In the lab, unstrained GaN (hexagonal, P63mc) shows a band gap of 3.44 eV (298 K). At the PBE0 level, wurtzite GaN (+3% equibiaxial strain in (101̄0)) shows a computed min. direct gap of 3.374 eV, a strain energy of 25.09 meV/atom and an average of the two in-plane principal stresses (tension taken as positive) of 11.41 GPa. Experiment gives AgGa0.5In0.5Te2 (alloy, I-42d) a band gap of 1.14 eV (film, optical absorption). According to GW (G0W0 from HSE06), Ag2InGaTe4 (space group I-4) (at 8 GPa) has a computed min. direct gap of 1.795 eV. At the HSE06 level, orthorhombic ordered SnS₁.₅Se₀.₅ (space group Imm2) shows a computed min. direct gap of 1.585 eV. According to HSE06, tetragonal CaCu₂GeTe₄ (space group I4̄2m) (-2.4% equibiaxial strain in (100)) has a computed min. direct gap of 1.704 eV, a strain energy of 4.051 meV/atom and an average of the two in-plane principal stresses (tension taken as positive) of -0.886 GPa. At the mTASK level, Cs2Li4Br5Cl (space group I-42m) (at 1 GPa) shows a computed min. direct gap of 8.008 eV. According to HSE06, rhombohedral AcGaF₆ (actinium gallium fluoride) (space group R3̄m) has a computed min. direct gap of 8.557 eV. At the DD-RSH-CAM level, half-Heusler GaPtTa (-2% uniaxial deformation along [110]) shows a computed min. direct gap of 0.901 eV. As measured, unstrained MgTe (F-43m) has a band gap of 3.5 eV (quoted in the Experimental column of Table 1). According to r2SCAN, zinc-blende MgTe (-3% equibiaxial strain in (111), other strain components zero) has a computed min. direct gap of 3.299 eV. According to DD-RSH-CAM, orthorhombic Na₂HgCl₄ (sodium mercury chloride) (space group Cmmm) has a computed min. direct gap of 5.772 eV. At the r2SCAN level, Ge4SnTe5 (space group Immm) (remark: doubtful: the gap is so narrow that the bands may be crossed or inverted) shows a computed min. direct gap of 0.055 eV. Experiment gives unstrained CdTe (cubic, F-43m) a band gap of 1.44 eV (direct). According to HSE06, zinc-blende CdTe (-2% equibiaxial strain in (111)) has a computed min. direct gap of 1.522 eV. When unstrained GaSb (sphalerite, F-43m) is measured, the band gap is 0.7 eV. At the M05 level, GaSb-I (-3% equibiaxial strain in (110)) shows a computed min. direct gap of 1.647 eV.